With SevenNet-0 (machine-learned potential), we obtain for FeCo₂Ga (P4/mmm) a ΔH_f of -0.17 eV/atom. In the lab, FeCo2Ga (Fm-3m) shows a formation enthalpy of -103 kJ/mol (give or take 0.027, at 298 K, by direct synthesis calorimetry). Calculations on Mn₃GeSn₂ (P6/mmm) (ferromagnetic (0001) planes stacked antiferromagnetically) with PBEsol+SOC yield a net spin moment of 0.00 μ_B/atom. With LDA, we obtain for Cs₂VI₅Br (I4mm) a net spin moment of 0.11 μ_B/atom. With PBEsol+U, we obtain for CaMg₆La (P6̄m2) a bulk modulus of 33 GPa. Calculations on Ti₄Mo (R3̄m) with HSE06 yield a bulk modulus of 144 GPa. With PBEsol+DMFT, we obtain for D03 Mn₃Si (uniaxial [111] strain of +1%, laterally clamped) a long-time d-shell moment in the paramagnet (maximum over sites) of 2.267 μB and a max. instantaneous d moment of 2.730 μB. With rev-vdW-DF2, we obtain for ordered In₀.₅Sc₀.₅N (P3̄m1) a single-crystal elastic constant C13 of 97.19 GPa, a single-crystal elastic constant C33 of 222.6 GPa, a single-crystal elastic constant C44 of 95.22 GPa, a Poisson's ratio (Voigt–Reuss–Hill average) of 0.324, a speed of sound (longitudinal, polycrystalline) of 6.426 km s⁻¹ and a v_t (polycrystal) of 3.278 km s⁻¹. With revTPSS, we obtain for SiC (P3m1) (-2% isotropic strain within the (112̄0) plane) a conduction-band effective mass of 0.34 mₑ. As measured, unstrained SiC (phase not stated) has an electron mass of 0.6 m_e (mean value).